First-principles data

Sr₄Ag₃Au₅ in Pm / r²SCAN / volume 24.9 Å³ per atom
BaCuF₆ in P1̄ / r²SCAN / volume 13.4 Å³ per atom
Ca₂Ag₃USe₆ in C2/m / r2SCAN+rVV10 / volume 23.7 Å³ per atom
Sr2BiFeO6 in I4/m / r2SCAN+U / volume 13.2 Å³ per atom
La₂Cu₂Si in Cmmm / r²SCAN / volume 22.1 Å³ per atom
KBrF₄ in I4/mcm / r²SCAN / volume 17.5 Å³ per atom; vs experiment: volume 17.61 Å³/atom (diffraction)
MgInRhO₄ in P4₁22 / r²SCAN / volume 11.9 Å³ per atom
TaNbWMn in P4mm / r²SCAN / volume 15.6 Å³ per atom
Fr₂KTaPo₄ in I4̄2m / r2SCAN+rVV10 / volume 47.4 Å³ per atom
V₈Ir in I4/mmm / r²SCAN / volume 13.2 Å³ per atom
TlCaMoCl6 in P-31c / r2SCAN+U+rVV10 / volume 29.7 Å³ per atom
FeV₂O₅ in Cmcm / r2SCAN+U / volume 11.2 Å³ per atom
BaNi₂Sn₂ in P4/nmm / r²SCAN / volume 22.2 Å³ per atom
C₁₂H₁₂CuN₂O₆ in Cc / r2SCAN+rVV10 / volume 9.7 Å³ per atom
LiTl₃Te₂S₆ in C2/m / r²SCAN / volume 24.6 Å³ per atom
K₃Zn₂F₉ in P3̄m1 / r²SCAN / volume 14.2 Å³ per atom
Na2HgS2 in Pbca / r²SCAN / volume 24.8 Å³ per atom
Na5IO4Cl2 in Amm2 / r²SCAN / volume 19.3 Å³ per atom
SrCd₂P₂ in P3̄m1 / r²SCAN / volume 24.0 Å³ per atom
Li₈NpSe₆ in R3̄ / r²SCAN / volume 19.9 Å³ per atom
Hf₄Zr₃N₈ in C2/m / r²SCAN / volume 12.4 Å³ per atom
FeNiPdPt in I4̄m2 / r²SCAN / volume 13.4 Å³ per atom
Ba₃SrAs₃ in P2₁3 / r2SCAN+rVV10 / volume 33.6 Å³ per atom
Na2PbHgF8 in P2/m / r²SCAN / volume 15.5 Å³ per atom
Ac₂MnScO₆ in P4/mmm / r2SCAN+U / volume 13.2 Å³ per atom
Sc₃WRu₄ in R3̄m / r²SCAN / volume 15.8 Å³ per atom
AuSnNb2S4 in P-3m1 / r²SCAN / volume 20.0 Å³ per atom
Cs₃SnBr₇ in P4/mbm / r2SCAN+rVV10 / volume 38.4 Å³ per atom
LaIrAl₂ in Cmcm / r²SCAN / volume 20.9 Å³ per atom
CdIr2Se4 in Fd-3m / r²SCAN / volume 22.0 Å³ per atom
Rb2MgPu2S6 in C2/m / r2SCAN+rVV10 / volume 28.3 Å³ per atom
α′-Ca(BH4)2 in I-42d / r²SCAN / volume 10.1 Å³ per atom